First-principles data

formula & symmetry & system & functional & remark & result & experimental value \\
\hline
ordered SnTe$_{0.25}$S$_{1.75}$ & #156 & biaxial ε$_∥$ = +3%, (0001) plane & DFT (LDA) & - & CBM effective mass 0.09 mₑ & - \\
PtCo$_4$Mn & #10 & +3% uniaxial strain parallel to [100] & DFT (PBEsol) & doubtful & strain energy per atom 9.863 meV/atom & - \\
ordered Mg$_{0.6}$Hg$_{0.4}$S$_{0.2}$Te$_{0.8}$ & #160 & +1% uniaxial strain parallel to [1$\bar{1}$00] & DFT (PBEsol) & - & volume 31.7 Å³ per atom & - \\
VMgI$_4$ & #12 & magnetic moments in a 120° spiral & HSE06+D3(BJ) & - & total magnetic moment per atom 0.00 μ_B/atom & - \\
CoNi2Zn & P4mm & - & MVS & - & total magnetic moment per atom 0.72 μ_B/atom & - \\
Pt$_3$Rh & #221 & under biaxial strain of +2.4% in the (001) plane, other dimensions fixed & DFT (r2SCAN) & - & density of states N(E) averaged over approximately E$_F$ ± 0.2 eV 1.832 states/eV per atom; mean Fermi speed 3.324 10⁵ m/s; strain energy per atom 29.45 meV/atom; average of the two in-plane principal stresses (tension taken as positive) 12.21 GPa & - \\
CH$_3$Cl & #36 & - & HSE06+D3 & - & first-shell C bond distance (max.) 1.087 Å & - \\
Bi$_2$MgO$_6$ & #162 & - & hybrid DFT (HSE06) & - & calculated E$_g$ (direct) 2.078 eV; Voigt–Reuss–Hill shear modulus 50.46 GPa; Hill-averaged Young's modulus 131.1 GPa; C$_{11}$ 232.5 GPa; C$_{12}$ 123.8 GPa; C$_{13}$ 57.91 GPa & Bi2MgO6 (trirutile, P42/mnm): band gap 1.66 eV (powder, UV-Vis diffuse reflectance) \\
Ge$_6$H$_{16}$O$_4$P$_2$ & #2 & - & SevenNet-l3i5+D3(BJ) (machine-learned potential) & - & Voigt–Reuss–Hill shear modulus 9.16 GPa; Hill-averaged Young's modulus 23.65 GPa; Voigt-Reuss-Hill Poisson ratio ν$_{VRH}$ 0.291 & - \\
Zn$_2$CoMn & #139 & - & hybrid DFT (HSE06) & - & density of states N(E) averaged over approximately E$_F$ ± 0.2 eV 0.227 states/eV per atom; spin polarization near the Fermi level 6.99 %; largest local spin magnetic moment μ$_{spin}$ 3.937 Bohr magnetons & - \\
Cs$_2$SiCl$_5$Br & #107 & - & mBEEF & doubtful & directional harmonic mean hole mass ⟨1/m$_h$*⟩⁻¹ 2.113 mₑ & - \\
SnAgCu$_4$ & #5 & - & hybrid DFT (HSE06) & - & calculated energy gap 0.00 eV & - \\
ordered Sc$_2$Te$_{0.5}$Se$_{2.5}$ & #5 & +2.4% uniaxial strain parallel to [100] & DFT (PBEsol) & - & directional harmonic mean hole mass ⟨1/m$_h$*⟩⁻¹ 0.303 mₑ; strain energy per atom 2.749 meV/atom; σ (uniaxial, tension positive) 1.534 GPa & - \\
CuFe$_3$Si$_4$ & #146 & - & DFT (r2SCAN) & - & volume 11.1 Å³ per atom & - \\
TiCu$_2$Se$_2$Te & #44 & - & DFT (r2SCAN) & - & volume 23.4 Å³ per atom & - \\
Co$_4$Ge & #15 & - & hybrid DFT (HSE06) & - & total magnetic moment per atom 1.35 μ_B/atom & - \\
Pd$_5$FeSb & #123 & - & HSEsol & - & calculated energy gap 0.00 eV & - \\
Mn$_2$VSi & #123 & - & DFT (r2SCAN) & doubtful & density of states N(E) averaged over approximately E$_F$ ± 0.2 eV 0.556 states/eV per atom; mean Fermi speed 2.756 10⁵ m/s; spin polarization near the Fermi level -94.56 %; largest local spin magnetic moment μ$_{spin}$ 0.899 Bohr magnetons & - \\
FeMnYGe$_2$ & #119 & under biaxial strain of +1.5% in the (001) plane, other dimensions fixed & DFT (r2SCAN) & doubtful & orbital part of the moment on the most strongly magnetic element 0.013 Bohr magnetons; strain energy per atom 5.243 meV/atom; average of the two in-plane principal stresses (tension taken as positive) 3.054 GPa & - \\
NiPt$_2$PdGe$_2$ & #156 & +3% uniaxial strain parallel to [1$\bar{1}$00] & OFR2 & - & density of states N(E) averaged over approximately E$_F$ ± 0.2 eV 0.396 states/eV per atom & - \\
In2Ge5 & R-3m & - & PET-OMat-S (machine-learned potential) & - & E$_f$ 0.23 eV/atom & - \\
B$_4$NAsSb$_2$ & #156 & - & PET-OMat-S (machine-learned potential) & - & E$_f$ 0.58 eV/atom & - \\
ZrSiO4 & I41/amd & +2% biaxial strain in the (110) plane & hybrid DFT (HSE06) & - & calculated energy gap 6.38 eV & unstrained ZrSiO4 (body-centred tetragonal, I41/amd): band gap 6.5 eV (approximate experimental value) \\
Li6NiOF6 & I4/mmm & - & DFT (r2SCAN) & - & largest local spin magnetic moment μ$_{spin}$ 1.630 Bohr magnetons & - \\
Mg4Pt2PdAu & R-3m & - & DFT (PBEsol) & - & density of states N(E) averaged over approximately E$_F$ ± 0.2 eV 0.331 states/eV per atom; C$_{11}$ 185.7 GPa; C$_{12}$ 92.72 GPa; C$_{13}$ 65.56 GPa; C$_{33}$ 212.2 GPa; C$_{44}$ 20.71 GPa & - \\
Gd$_3$SbO$_7$ & #63 & - & hybrid DFT (HSE06) & - & largest local spin magnetic moment μ$_{spin}$ 6.844 Bohr magnetons & - \\
V3Al & Pm-3n & +1% biaxial strain in the (001) plane & SevenNet-l3i5 (machine-learned potential) & - & volume 13.8 Å³ per atom & - \\
VZr$_2$Hf$_3$N$_6$ & #156 & biaxial ε$_∥$ = +2%, (0001) plane & MACE-MPA-0 (machine-learned potential) & - & volume 11.7 Å³ per atom & - \\
Cr$_3$NbC$_2$N$_2$ & #12 & - & PET-OMat-S (machine-learned potential) & - & bulk modulus B$_0$ 266 GPa & - \\
AlGa$_2$As$_3$ & #119 & biaxial ε$_∥$ = +2.4%, (001) plane & DFT (PBEsol) & - & calculated E$_g$ (direct) 0.498 eV & - \\
Pt$_5$Yb & #8 & - & DFT (PBEsol) & - & shortest Pt–neighbor distance in the first coordination shell 2.616 Å; first-shell Pt bond distance (max.) 3.298 Å & - \\
MgHgPb2As4 & I-4 & - & mBJ & - & calculated energy gap 0.00 eV & - \\